* InGaSe2 (R3m): PBE+D3(BJ) (remark: without LO-TO splitting) maximum zone-center phonon frequency (no LO-TO splitting) 263 cm-1
* rutile-type ruthenium dioxide: vdW-DF-C09 ΔEf -1.28 eV atom⁻¹; vs lab value: formation enthalpy = -72.8 kcal/mol, or -1.05 eV/atom (298 K)
* ScAl3O6 (R3), neutral missing O atom (site 1 of 2), 40-atom supercell, referenced to the pure elements: MACE-MPA-0 (machine-learned potential) defect formation enthalpy ΔHf 7.29 eV
* FePd (R-3m), (11-20) surface, 6.7 Å film: PBEsol near-Fermi-level density of states (DOS, window half-width ≈ 0.2 eV) 0.921 states/eV per atom, spin polarisation in the vicinity of the Fermi level -62.96 %
* HfTaTe4 (P-3m1), neutral missing Ta atom, 24-atom supercell, referenced to the pure elements: PBE+D3(BJ) defect formation enthalpy ΔHf 1.76 eV
* BaCuInH6 (F-43m): PBE+D4 near-Fermi-level density of states (DOS, window half-width ≈ 0.2 eV) 0.125 states/eV per atom
* Li3Sb (lithium antimonide) (Fm-3m), (110) face, t_film = 4.6 Å: PBEsol computed minimum direct band gap 0.526 eV; vs lab value: Li3Sb (Fm-3m): smallest direct gap = 3.1 eV (film, optical)
* LiIn3 (Pm-3m): PBEsol near-Fermi-level density of states (DOS, window half-width ≈ 0.4 eV) 0.379 states/eV per atom
* GeS, neutral S vacancy in a sheet, 32-atom cell: PBE vertical height h between the lowest and highest atoms 2.591 Å, mean outward relaxation of the nearest neighbours around the defect -0.401 Å, largest displacement of a host atom 0.558 Å
* ScGaAl2O6 (R3), neutral missing Al atom (site 1 of 2), cell size N_atoms = 40: PBEsol computed largest gap near EF 4.486 eV, computed E_gap (HOMO-LUMO) 0.000 eV
* Hg5Se2Te3 (Cm): PBE lattice constant a 7.961 Å, cell parameter along the b axis 4.595 Å, unit cell dimension c 18.95 Å
* Co, (0001) film, about 14 Å thick, with Ni for the outermost Co: PBEsol magnetization M 1.34 Bohr magnetons per atom
* BiSb3Se3Te3 (Cm): PBE+D3(BJ) V/N 29.5 A^3/atom
* B1 vanadium carbide, (001) face, t_film = 6.3 Å: PBE average nearest-neighbor distance ⟨dNN⟩ 2.014 Å, distance between the top and bottom atomic planes of the slab 4.270 Å, shortest nearest-neighbor distance 1.944 Å
* BaSrZrNbO6 (F-43m), neutral Sr on the Ba site, cell size N_atoms = 40: LAK (remark: doubtful) near-Fermi-level density of states (DOS, window half-width ≈ 0.4 eV) 0.208 states/eV per atom
* Ta3V3B4 (P2/m): r2SCAN+D3(BJ)-ATM+SOC near-Fermi-level density of states (DOS, window half-width ≈ 0.4 eV) 0.342 states/eV per atom
* ZrTiSe3Te (Pm), 2D sheet, 1 ML: r2SCAN+D3(BJ) (remark: doubtful) work function Φ 5.14 eV
* gamma-yttrium disilicate: MACE-MPA-0+D3(BJ) (machine-learned potential) ΔEf -3.46 eV atom⁻¹
* β1-NiZn, (110) face, t_film = 5.7 Å: PBEsol near-Fermi-level density of states (DOS, window half-width ≈ 0.2 eV) 0.506 states/eV per atom
* CuPt-ordered Ga2AsSb, (11-20) face, t_film = 8.3 Å: PBE IP 4.69 eV
* bulk Janus 3R-MoSSe, 2D sheet, N = 2 layers: PBE+D3(BJ) computed electronic band gap 0.90 eV; vs lab value: MoSSe (P3m1): optical gap = 1.68 eV (film, 1 layer, photoluminescence)
* MoWS2Te2 (P-6m2), neutral missing Te atom, biaxial ε∥ = -0.75%, (0001) plane in the ordered lattice's basis, cell size 24 atoms: optB88-vdW computed E_gap (HOMO-LUMO) 0.000 eV
* FeTi2S2Se2 (C2/m), (001) face, t_film = 10.5 Å: PET-OMat-S (machine-learned potential) surface energy γ 1.12 J m⁻²
* thenardite-type silver sulfate, (001) face, t_film = 15.3 Å: MACE-MPA-0 (machine-learned potential) surface energy γ 0.28 J m⁻²
* NaLaHf2O6 (Imm2): PBEsol ΔEf -3.28 eV atom⁻¹
* Si2GeO6 (C222): HSE06@PBE computed electronic band gap 6.36 eV
* InGa2Te3, 2D sheet: HSE03 IP 5.64 eV
* RuCuAl (F-43m), Sn substituting for Al, substituted fraction x = 1/8: r²SCAN lattice constant a 5.663 Å, mean dopant–neighbour distance over the 4 closest atoms 2.511 Å, relative change in mean atomic volume 1.808 %
* CuMnSe2 (R-3m), (11-20) face, t_film = 7.4 Å: PBE average nearest-neighbor distance ⟨dNN⟩ 2.385 Å, distance between the top and bottom atomic planes of the slab 6.150 Å, shortest nearest-neighbor distance 2.300 Å
* monoclinic lithium carbonate, (001) face, t_film = 11.5 Å: PBE surface energy γ 0.17 J m⁻²
* MnSnGe (P4/nmm): PBE (remark: not the ground state; without LO-TO splitting) maximum zone-center phonon frequency (no LO-TO splitting) 201 cm-1
* zinc-blende CuCl (F-43m), (110) surface, 16.8 Å film: PBE (remark: doubtful: the cells may differ in a second way, such as a distortion that only some of them made, so their differences needn't come from the stated change) conduction band minimum below the vacuum level 3.45 eV